| Compound | Space group | Method | Result | measured |
|---|---|---|---|---|
| AgZn<sub>2</sub>Al | #166 | DFT-r2SCAN | plasma energy ħω_p 8.20 eV; Fermi-surface rms average of v<sub>F</sub> 12.1 ×10⁵ m/s; product of electrical resistivity ρ and carrier mean free path λ 9.21 ×10⁻¹⁶ Ω m²; smallest principal plasma frequency 7.50 eV; maximum Drude plasma frequency 8.53 eV; ρ × λ (best axis) 8.42 ×10⁻¹⁶ Ω m² | - |
| BaAgCuF<sub>6</sub> | #149 | DFT-r2SCAN | compression modulus 55 GPa | - |
| Li<sub>2</sub>HgSnSe<sub>4</sub> | #121 | r²SCAN+rVV10 | volume per atom 26 Å³ per atom | - |
| rutile nickelous fluoride | #136 | r²SCAN+U | compression modulus 125 GPa | bulk modulus 119 GPa |
| La3PdN | Pnma | DFT-r2SCAN | compression modulus 73 GPa | - |
| K4Sc3US8 | No. 166 | DFT-r2SCAN | Sc 3d partial density of states at the Fermi level per eV per Sc atom 0.14; U 6d partial density of states at the Fermi level per eV per U atom 0.096; U 5f partial density of states at the Fermi level per eV per U atom 0.58; S 3p partial density of states at the Fermi level per eV per S atom 0.018 | - |
| Sc<sub>6</sub>Sb<sub>3</sub>As<sub>2</sub>Te | #12 | DFT-r2SCAN | mean Bader atomic volume of scandium 11.9 Å³; mean Bader atomic volume of antimony 37.3 Å³; mean Bader atomic volume of arsenic 32.5 Å³; mean Bader atomic volume of tellurium 36.3 Å³ | - |
| Sc<sub>6</sub>As<sub>3</sub>P<sub>2</sub>Te | #12 | DFT-r2SCAN | N(E<sub>F</sub>) with SOC 0.19 per eV per atom | - |
| Fe<sub>2</sub>ZnGa | #123 | DFT-r2SCAN | iron 3d occupation number per atom 6.8; Fe 3d-band center vs. E<sub>F</sub> (occupied states) -2.67 eV; zinc 3d occupation number per atom 9.9; Zn 3d-band center vs. E<sub>F</sub> (occupied states) -7.65 eV; gallium 4s occupation number per atom 1.4; Ga 4s-band center vs. E<sub>F</sub> (occupied states) -7.38 eV | - |
| ordered TiGe<sub>0.25</sub>Si<sub>1.75</sub> | #2 | DFT-r2SCAN | heat of formation -0.5 eV per atom | - |
| Li<sub>3</sub>Sr<sub>2</sub>TaN<sub>4</sub> | #58 | DFT-r2SCAN | first-order pressure coefficient of the electronic gap -2.9 meV/GPa; calculated ∂E<sub>g</sub>/∂(ln V) 0.27 eV; calculated hydrostatic deformation potential of the lowest direct gap (dE/d ln V) 0.26 eV; bulk modulus 92.7 GPa | - |
| Ag<sub>3</sub>PbF<sub>7</sub> | #8 | DFT-HSE06 | calculated minimum vertical gap between the valence and conduction bands 1.75 eV; calculated band gap in the presence of spin-orbit coupling 1.62 eV; calculated minimum direct band gap with spin-orbit coupling 1.67 eV | - |